Simulation summary

* GaFe3 (Immm), under uniaxial strain of -1% in the [010] direction: TM net magnetic moment 1.77 μB per atom
* SnAu (Cmcm): r2SCAN meta-GGA (remark: doubtful: two programs disagree under PBEsol) mean distance to the nearest neighbour 2.818 Å, shortest distance from Au to another atom 2.818 Å
* chalcopyrite zinc germanium diphosphide: TM volume 19.6 Å³ per atom [measured: volume = 20.05 Å³/atom (diffraction)]
* Zn2ZrO4 (Pbam): SevenNet-l3i5 (machine-learned potential) shear modulus (Hill average) 54.73 GPa, Young's modulus (Hill average) 146.3 GPa, Poisson's ratio (Hill average) 0.336, longitudinal speed of sound in a polycrystal 6.359 km/s, transverse speed of sound in a polycrystal 3.157 km/s, elastic Debye temperature 456.3 K
* MgZnGe2As4 (Pc): HISS volume 23.4 Å³ per atom
* Ga2PSb (Cm): GGA-PBEsol volume 24.0 Å³ per atom
* Ge7C (Cm): SevenNet-0 (machine-learned potential) (remark: doubtful: it relaxed to a cell whose proportions differ from the given one's by over 8%) elastic Debye temperature 234.8 K
* Y6PdPtAg4 (I4/mmm): AM05 (remark: doubtful: it includes the strain energy of another functional's geometry) formation energy -0.54 eV per atom
* Ir2MoTa (Pmmm): r2SCAN meta-GGA electron-phonon coupling constant λ 0.579, electrons' mean free path at 300 K 7.222 nm
* PtSn2S6 (P-3m1): r2SCAN+rVV10 density 5.335 g/cm³, mean distance to the nearest neighbour 2.509 Å, lattice constant a 3.619 Å, lattice constant c 17.14 Å, mean distance from the S site to its 3 nearest neighbours 2.509 Å
* CuPd2Sc (P4/mmm): BEEF-vdW density of states within about 0.2 eV of the Fermi level 0.436 states/eV per atom, mean Fermi velocity 2.405 10⁵ m/s, Drude plasma energy (mean over directions) 2.633 eV, Drude plasma energy (in the basal plane) 2.604 eV, Drude plasma energy (along c) 2.691 eV, resistivity times mean free path, ρλ (mean over directions) 28.57 10⁻¹⁶ Ω m²
* Nb4Ti (R-3m): TM density of states within about 0.2 eV of the Fermi level 1.510 states/eV per atom
* LaSrO4 (Cm), +1.5% biaxial strain parallel to (100): PET-OMat-S (machine-learned potential) lowest optical phonon at the zone centre (negative if imaginary) 96.62 cm⁻¹
* GaZn3Hf2 (Pmm2): BLYP density of states within about 0.2 eV of the Fermi level 0.492 states/eV per atom
* ordered LiMg0.5Zn0.5As (P-4m2): GAM lowest optical phonon at the zone centre (negative if imaginary) 91.78 cm⁻¹
* AlGa2P2Sb (P3m1), under 6 GPa pressure: GGA-PBEsol (remark: doubtful: the gap is so narrow that the bands may be crossed or inverted) calculated smallest direct gap 0.046 eV
* C4O6 (P21/c), under 8 GPa pressure: rev-vdW-DF2 calculated smallest direct gap 3.601 eV
* Pb2SnS3 (Immm), +1% biaxial strain in the (010) plane: HSE06 hybrid DFT volume 26.4 Å³ per atom
* Ag3K3Sb2 (R-3m): GGA-PBEsol lowest optical phonon at the zone centre (negative if imaginary) 53.82 cm⁻¹
* CsCu3S2 (C2/m), on the lattice of TlCu3S2: HSE06 hybrid DFT calculated band gap 1.89 eV
* rhombohedral tungsten(IV) sulfide, under uniaxial strain of -0.8% in the [1-100] direction: GFN1-xTB (tight binding) (remark: doubtful: it relaxed to a cell whose proportions differ from the given one's by over 8%) calculated band gap 1.82 eV [measured: unstrained WS2 (3R, R3m): optical gap = 2.07 eV]
* Hf2N2S (I4/mmm): r2SCAN+SOC (remark: doubtful) mean electron effective mass 0.35 electron masses
* magnesium boronitride (Mg3BN3) (P4/mmm), +2.4% strain along [110], no Poisson relaxation: r2SCAN meta-GGA mean distance to the nearest neighbour 1.750 Å, shortest distance from N to its first shell of neighbours 1.343 Å, longest distance from N to its first shell of neighbours 2.228 Å
* AlMgZr8 (P4/m): HSE06 hybrid DFT calculated band gap 0.00 eV